First-principles data

Au3In4Sn (P4mm)
functional: optB88-vdW
volume: 23.7 Å³ per atom

barium chromate (BaCrO4) (I41/a), ε_[100] = -0.5%, uniaxial
functional: PBEsol
electron effective mass: 3.35 electron masses

Ir8Ag (I4/mmm)
functional: PBEsol
volume: 14.7 Å³ per atom

In2Ga2NSb3 (R-3m)
functional: SevenNet-0 (machine-learned potential)
formation energy: 0.20 eV per atom

Hf6PdGa2 (P-62m)
functional: HSE06
remark: doubtful: it includes the strain energy of another functional's geometry
formation energy: -0.46 eV per atom

Ta2NbAl5 (I4/mmm)
functional: RPA@r2SCAN
formation energy: -0.33 eV per atom

kotulskite (PdTe) (P63/mmc), +1.12% shear strain between [1-100] and [0001]
functional: TASK
density of states within about 0.2 eV of the Fermi level: 0.484 states/eV per atom
mean Fermi velocity: 6.126 10⁵ m/s

LaSiBi2 (P4/mmm)
functional: HSE06
formation energy: -0.35 eV per atom

K2HgSiTe4 (I-42m)
functional: mBJ
hole mass (harmonic mean over directions): 0.923 m_e

Mo2S2SeTe, two-dimensional (2D) nanosheet
functional: HSE12s
theoretical smallest direct gap: 1.772 eV
hole mass (harmonic mean over directions): 0.554 m_e

AlIrLi2 (I4/mmm)
functional: PET-OMat-S (machine-learned potential)
volume: 13.9 Å³ per atom

1T-palladium ditelluride
functional: PBEsol
volume: 24.0 Å³ per atom
expt.: volume = 23.90 Å³/atom (113 K, diffraction)